compound & symmetry & theory & result & observed \\
\hline
As2 K1 Zn2 & I4/mmm & linear response in PBEsol & electron-phonon coupling λ 0.38 & - \\
SrZnSi & P63/mmc & HSE06 & volume 24.1 Å³ per atom & - \\
Sm3NbO7 & Amm2 & r2SCAN & electronic permittivity 4.54; lowest optical vibration at Γ 70 cm⁻¹; highest vibration at Γ, with the longitudinal shift 862 cm⁻¹; mean frequency of the polar vibrations 151 cm⁻¹ & - \\
Cs1 H2 Rb1 & P4/mmm & r2SCAN & formation energy -0.23 eV per atom & - \\
Ca2 Ge3 Pd1 & P6/mmm & r2SCAN & net magnetic moment 0.00 μB per atom & - \\
TiO2-II & Pbcn & HSE06 & theoretical band gap 4.22 eV & TiO2 (Pbcn): band gap 3.18 eV (powder, nanostructure, valence-loss EELS and UV-VIS diffuse reflectance) \\
Ba2 Li7 Pd1 & R3m & PBEsol & volume 26.5 Å³ per atom & - \\
Al2 Ca1 Se4 & R3̄m & HSE06+D3 & net magnetic moment 0.00 μB per atom & - \\
Pt1 Sc1 Sn1 & Pnma & r2SCAN & density 9.98 g/cm³; energy above competing phases 83 meV/atom; cohesive energy 5.32 eV/atom; states at Fermi level 0.48 per eV per atom & - \\
B2 C1 Hf1 Ir2 & I4/mmm & r2SCAN & volume 11.9 Å³ per atom & - \\
tetragonal BiOI & - & r2SCAN & density 7.58 g/cm³; energy above competing phases -26 meV/atom; cohesive energy 3.17 eV/atom & density 7.92 g/cm³ (tetragonal, 298 K) \\
NaGaO2 & I-42d & r2SCAN & hole mass in the heaviest direction 2.811 mₑ; holes' distance to the next band at their edge 0.24 eV & - \\
NaAsS2 & P21 & r2SCAN & net magnetic moment 0.00 μB per atom & - \\
α-As2Te3 & C2/m & r2SCAN+rVV10 & net magnetic moment 0.00 μB per atom & - \\
Al1 Cl6 Cs2 Li1 & P3̄m1 & r2SCAN+rVV10 & formation energy -2.20 eV per atom & - \\
Bi1 Zr1 & Cmcm & r2SCAN+rVV10, for the best-conducting or the mean polarisation & energy of the lowest plasmon for the best-conducting or the mean polarisation 16.72 eV & - \\